DFT results

With DFT (PBE), we obtain for NiCo3Fe4 (space group I4/mmm) (-1.2% (100) biaxial strain) a lattice constant c of 11.20 Å, a density of 8.384 g/cm³, a mean distance to the nearest neighbour of 2.432 Å, a shortest distance from Co to its first shell of neighbours of 2.426 Å, a longest distance from Co to its first shell of neighbours of 2.475 Å and a strain normal to the (100) plane of 0.887 %.

Calculations on Pb4Pt (space group P4/nbm) (-0.75% (100) biaxial strain) with DFT (PBEsol) yield a lattice constant c of 5.839 Å, a density of 12.91 g/cm³, a mean distance to the nearest neighbour of 2.891 Å, a shortest distance from Pb to its first shell of neighbours of 2.891 Å, a longest distance from Pb to its first shell of neighbours of 3.747 Å and a strain normal to the (100) plane of 0.827 %. Experimentally, unstrained Pb4Pt (P4/nbm) has a = 6.664, c = 5.978 Å (diffraction).

With r2SCAN meta-GGA, we obtain for VTiHf2N4 (space group P4mm) (uniaxial strain ∥ [100]: -3.6%) a lattice constant c of 8.826 Å, a density of 10.27 g/cm³, a mean distance to the nearest neighbour of 2.076 Å, a shortest distance from Ti to its first shell of neighbours of 1.985 Å, a longest distance from Ti to its first shell of neighbours of 2.375 Å and a mean transverse strain of 0.984 %.

Calculations on NiKO2 (space group I-42d) with DFT (PBE) (remark: doubtful) yield a lattice constant c of 7.561 Å.

Calculations on Pt3Mg2O8 (space group R-3m) (+2% (10-10) biaxial strain) with DFT (PBEsol) yield a lattice constant c of 14.80 Å, a density of 8.104 g/cm³, a mean distance to the nearest neighbour of 2.039 Å, a shortest distance from O to its first shell of neighbours of 2.001 Å, a longest distance from O to its first shell of neighbours of 2.249 Å and a strain normal to the (10-10) plane of -1.465 %.

With r2SCAN meta-GGA, we obtain for Zn3Mg4O7 (space group R-3m) (uniaxial strain ∥ [1-100]: +1.5%) a lattice constant c of 51.20 Å, a density of 5.034 g/cm³, a mean distance to the nearest neighbour of 2.108 Å, a shortest distance from Zn to its first shell of neighbours of 2.124 Å, a longest distance from Zn to its first shell of neighbours of 2.171 Å and a mean transverse strain of -0.343 %.

Calculations on Ti2LuScO6 (space group P-3m1) (+0.8% (10-10) biaxial strain) with DFT (PBE) yield a lattice constant c of 12.24 Å, a density of 5.616 g/cm³, a mean distance to the nearest neighbour of 2.036 Å, a shortest distance from O to its first shell of neighbours of 1.950 Å, a longest distance from O to its first shell of neighbours of 2.226 Å and a strain normal to the (10-10) plane of -0.687 %.

With DFT (PBEsol), we obtain for ordered Sn0.75Ge0.25Te (space group R3m) (+2.4% (10-10) biaxial strain) a lattice constant c of 11.09 Å, a density of 6.333 g/cm³, a mean distance to the nearest neighbour of 2.943 Å, a shortest distance from Te to its first shell of neighbours of 2.850 Å, a longest distance from Te to its first shell of neighbours of 3.459 Å and a strain normal to the (10-10) plane of -2.064 %.

Calculations on Sr2ZrTiO6 (space group I4/m) (-3% biaxial strain in the (110) plane) with DFT (PBEsol) yield a lattice constant c of 7.842 Å, a density of 5.563 g/cm³, a mean distance to the nearest neighbour of 2.061 Å, a shortest distance from O to its first shell of neighbours of 1.899 Å, a longest distance from O to its first shell of neighbours of 2.104 Å and a strain normal to the (110) plane of 2.010 %.

With DFT-LDA, we obtain for In5PAs4 (space group I-4) (-3% uniaxial strain along [100]) a lattice constant c of 6.063 Å, a density of 5.653 g/cm³, a mean distance to the nearest neighbour of 2.560 Å, a shortest distance from P to its first shell of neighbours of 2.522 Å, a longest distance from P to its first shell of neighbours of 2.527 Å and a mean transverse strain of 1.074 %.

With DFT-LDA, we obtain for Ga2SbAs (space group P-4m2) (+3% biaxial strain in the (100) plane) a lattice constant c of 17.98 Å, a density of 5.370 g/cm³, a mean distance to the nearest neighbour of 2.543 Å, a shortest distance from As to its first shell of neighbours of 2.487 Å, a longest distance from As to its first shell of neighbours of 2.532 Å and a strain normal to the (100) plane of -1.577 %.

Calculations on ReSeTe (space group P-3m1) with PBE+D3(BJ) (remark: doubtful) yield a lattice constant c of 13.35 Å.